compound  symmetry  functional  remark  result  measured
Cu3 Ni1 Zn4  P4/mmm, #123  DFT (r2SCAN)  -  electrons per atom (filled shells, Ni 3d) 9.0; band centre from the Fermi level (filled shells, Ni 3d) -1.89 eV; electrons per atom (filled shells, Cu 3d) 9.8; band centre from the Fermi level (filled shells, Cu 3d) -3.43 eV; electrons per atom (filled shells, Zn 3d) 10; band centre from the Fermi level (filled shells, Zn 3d) -7.74 eV  -
Sr3Pt7Ga2  R-3m  DFT (r2SCAN)  -  reflectance (450 nm) 57 %; reflectance (550 nm) 60 %; reflectance (633 nm) 59 %; reflectance (650 nm) 59 %  -
Cd1 Co1 Dy4  F-43m, #216  DFT (r2SCAN)  -  wavelength (dip in reflectance) 620 nm; reflectance (dip in reflectance) 51 %  -
Ge2 Sr1 Zn3  C2/m, #12  DFT (r2SCAN)  -  unscreened plasma energy of free electrons 2.94 eV; least unscreened plasma energy over polarisations 1.89 eV; lowest plasmon 13.15 eV; sunlight absorbed by an opaque piece 44 %; daylight through a 10 nm film 16 %; width of hyperbolic range 0.00 eV  -
Au7 Mg3  C2/m, #12  DFT (r2SCAN)  -  electrons per atom (filled shells, Au 5d) 9.8; band centre from the Fermi level (filled shells, Au 5d) -4.84 eV  -
C13H13N3O2  P21  r2SCAN+rVV10  -  hole mass (along b) 1.6 m_e; hole mass (along a) 4.8 m_e  -
C9H9BrN2O4  P-1, #2  r2SCAN+rVV10  -  nearest neighbours (H–N) 1.02 Å; nearest neighbours (H–O) 1.06 Å; nearest neighbours (C–H) 1.08 Å; nearest neighbours (C–O) 1.23 Å; nearest neighbours (C–N) 1.32 Å; nearest neighbours (C–C) 1.34 Å  -
Rb4AuH2F  P2/m  r2SCAN+rVV10  -  mean Bader basin volume (Rb) 29.8 Å³; mean Bader basin volume (Au) 44.7 Å³; mean Bader basin volume (H) 21.8 Å³; mean Bader basin volume (F) 21.3 Å³  -
Y2CoAl3  R-3m  DFT (r2SCAN)  -  colour CIELAB (L*) 78; colour CIELAB (a*) 0.00; colour CIELAB (b*) 4; colour CIELAB (C*) 4  -
Ba2BiFeO5  Cmc21  r2SCAN+U shifted to the HSE06 gap  -  onset of direct absorption at 1 per μm 3.51 eV; calculated onset above band gap 0.15 eV; onset of direct absorption at 10 per μm 3.98 eV; direct absorption at 589 nm 0.00 per μm; efficiency of an ideal solar cell 0.5 μm thick by direct absorption 1.2 %  -
Ba2 Pt1 Si3  Fmmm, #69  DFT (r2SCAN)  -  reflectance (450 nm) 37 %; reflectance (550 nm) 28 %; reflectance (633 nm) 35 %; reflectance (650 nm) 36 %  -
Ca1 La1 Ru1 Y2  P4/mmm, #123  DFT (r2SCAN)  -  quadrupole coupling size (Ru) 12.7 MHz; highest NQR line (Ru) 3.82 MHz  -
Ir1 Sc3 Si2 Y3  P-62m, #189  DFT (r2SCAN)  -  absorption of a small sphere in water (400 to 700 nm) 17 μm²/μm³; absorption of a small sphere in water (700 to 1350 nm) 6.2 μm²/μm³  -
BaFe4Ti2O11  C2/c  r2SCAN+U  -  electrons per atom (filled shells, Ba 5p) 5.9; band centre from the valence band top (filled shells, Ba 5p) -10.74 eV; electrons per atom (filled shells, Fe 3d) 5.6; band centre from the valence band top (filled shells, Fe 3d) -5.82 eV; electrons per atom (filled shells, Ti 3d) 1.9; band centre from the valence band top (filled shells, Ti 3d) -3.60 eV  -
Br8 Cs1 Tl2 Zr1  P2/m, #10  r2SCAN+rVV10  -  electrons per atom (filled shells, Cs 5p) 6.0; band centre from the Fermi level (filled shells, Cs 5p) -7.64 eV; electrons per atom (filled shells, Tl 6s) 2.0; band centre from the Fermi level (filled shells, Tl 6s) -3.96 eV; electrons per atom (filled shells, Tl 6p) 0.8; electrons per atom (filled shells, Zr 4d) 2.5  -
CsYZnSe3  Cmcm  r2SCAN+rVV10  -  hole mass (along a) 0.27 m_e; hole mass (along c) 2.1 m_e; hole mass (along b) 4.3 m_e  -
Ca3Pd  Pnma  DFT (r2SCAN)  -  states at the Fermi level 0.59 per eV per atom  -
Ba1 Li1 Tl4  Cmcm, #63  DFT (r2SCAN)  -  mean Bader charge (Li) 0.85 e; mean Bader charge (Ba) 1.21 e; mean Bader charge (Tl) -0.51 e  -
Co1 Ir1 Rh1  Imm2, #44  DFT (r2SCAN)  -  sizes of spin moments (with spin-orbit coupling, Co) 1.95 μB; net spin moment (with spin-orbit coupling) 2.02 μB per formula unit  -
Nd3OsO7  Cmcm  hybrid DFT (HSE06)  4f levels left out  calculated least direct gap 2.50 eV  -
Li2FeSiO4  P21/c  r2SCAN+U shifted to the HSE06 gap  -  onset of direct absorption at 1 per μm 4.05 eV; calculated onset above band gap 0.41 eV; onset of direct absorption at 10 per μm 6.20 eV; direct absorption at 589 nm 0.00 per μm; efficiency of an ideal solar cell 0.5 μm thick by direct absorption 0.1 %  -
Ba2 Ga1 Rh1  R3m, #160  r2SCAN+rVV10  -  states at the Fermi level 0.95 per eV per atom  -
Cl12 Cu1 Mg5  C2/m, #12  r2SCAN+U+rVV10  -  energy above hull 13 meV/atom; density 2.58 g/cm³  -
Ba3SrTe2O9  P-3m1  DFT (r2SCAN)  -  elastic constant (C11) 183 GPa; elastic constant (C12) 75.5 GPa; elastic constant (C13) 73.3 GPa; elastic constant (C33) 138 GPa; elastic constant (C44) 70.7 GPa; elastic constant (C14) -18.1 GPa  -
Cu5 Ga7 La1  Imm2, #44  DFT (r2SCAN)  -  absorption of a small sphere in water (400 to 700 nm) 11 μm²/μm³; absorption of a small sphere in water (700 to 1350 nm) 3.4 μm²/μm³  -
Po3 Rb3 Se1 Ta1  R3m, #160  r2SCAN+rVV10  -  mean electron effective mass 1.10 electron masses  -
Fe1 O6 Rb1 Te1  P312, #149  r2SCAN+U  -  other spins edge below the valence band top 0.07 eV; other spins edge above the conduction band bottom 0.43 eV  -
Eu1 Ga2  P6/mmm, #191  DFT (r2SCAN)  -  volume 23.8 Å³ per atom  volume = 24.63 Å³/atom (diffraction)
Hf3ZrRh4  R-3m  DFT (r2SCAN)  -  permittivity at 633 nm (ε1) -7.0; permittivity at 633 nm (ε2) 15  -
Au1 Pt4 Sc5  P4/mmm, #123  DFT (r2SCAN)  -  interband ε2 (0.5 eV) 47; interband ε2 (0.75 eV) 14; interband ε2 (1 eV) 9.8; interband ε2 (1.25 eV) 8.9; interband ε2 (1.5 eV) 7.2; interband ε2 (2 eV) 5.2  -
Ta2VPt  P42/mmc  DFT (r2SCAN)  -  mean Bader basin volume (Ta) 15.2 Å³; mean Bader basin volume (V) 11.9 Å³; mean Bader basin volume (Pt) 23.2 Å³  -
Ga1 Mn2 Ta1  P4/mmm, #123  DFT (r2SCAN)  -  sizes of spin moments (with spin-orbit coupling, Mn) 2.81 μB; sizes of spin moments (with spin-orbit coupling, Ta) 0.79 μB; net spin moment (with spin-orbit coupling) 4.23 μB per formula unit  -